Computed values

With r²SCAN, we obtain for Zr6Si (I4/mcm) a magnetic moment per atom of 0.0 μB/atom. With r²SCAN, we obtain for trigonal ZrSi2N4 (P31) a magnetic moment per atom of 0.0 μB/atom. With r²SCAN+U, we obtain for orthorhombic nickel palladium fluoride (NiPdF4) (Pmn21) a magnetic moment per atom of 0.0 μB/atom. Calculations on tetragonal BeB2O4 (I4cm) with r²SCAN yield a magnetic moment per atom of 0.0 μB/atom. With r²SCAN, we obtain for triclinic indium vanadate (P-1) a magnetic moment per atom of 0.0 μB/atom. Calculations on tetragonal copper tin phosphide (CuSnP) (P4/nmm) with r²SCAN+rVV10 yield a magnetic moment per atom of 0.0 μB/atom. Calculations on orthorhombic ZnSiO2 (Ima2) with r²SCAN yield a magnetic moment per atom of 0.0 μB/atom. With r²SCAN+U+rVV10, we obtain for NiMo2O7 (Pa-3) a magnetic moment per atom of 0.0 μB/atom. With HSE, we obtain for KLaReTcO6 (C2/m) a magnetic moment per atom of 0.0 μB/atom. With r²SCAN, we obtain for tetragonal vanadium iron zinc silicide (V2Fe4ZnSi) (P4/mmm) a magnetic moment per atom of 0.0 μB/atom. With r²SCAN, we obtain for orthorhombic CaB2H8 (Pmna) a magnetic moment per atom of 0.0 μB/atom. With r²SCAN+U, we obtain for Rb13Fe17O32 (I-4) a magnetic moment per atom of 0.1 μB/atom. With r²SCAN, we obtain for monoclinic Ti2GeWN6 (P21/m) a magnetic moment per atom of 0.0 μB/atom. With r²SCAN, we obtain for orthorhombic lanthanum scandium hafnium oxide (LaScHfO5) (Fddd) a magnetic moment per atom of 0.0 μB/atom. With r²SCAN, we obtain for tetragonal AlZnCo4MoHf (P4/mmm) a magnetic moment per atom of 0.0 μB/atom. Calculations on monoclinic lithium vanadium oxide (LiV8O12) (Cc) with r²SCAN+U yield a magnetic moment per atom of 0.0 μB/atom. Calculations on D019 SnFe3 (P63/mmc) with r²SCAN yield a magnetic moment per atom of 2.0 μB/atom. Experiment gives SnFe3 (P63/mmc) a saturation moment per atom of 1.7 μB (single crystal, 2 K, SQUID magnetometry). Calculations on monoclinic niobium germanide (NbGe3) (P21/c) with r²SCAN yield a magnetic moment per atom of 0.0 μB/atom. Calculations on Mn3As2 (C2/m) with r²SCAN+rVV10 yield a magnetic moment per atom of 0.0 μB/atom. Calculations on defect chalcopyrite cadmium gallium telluride with r²SCAN yield a magnetic moment per atom of 0.0 μB/atom. With r²SCAN, we obtain for MgFeGa (Cmcm) a magnetic moment per atom of 0.0 μB/atom. Calculations on Sc2Cr3Ge4 (Pnma) with r²SCAN yield a magnetic moment per atom of 0.0 μB/atom. With r²SCAN, we obtain for triclinic gold indium hafnium oxide (AuInHfO5) (P1) a magnetic moment per atom of 0.0 μB/atom. With r²SCAN, we obtain for triclinic titanium silicide (TiSi3) (P-1) a magnetic moment per atom of 0.0 μB/atom.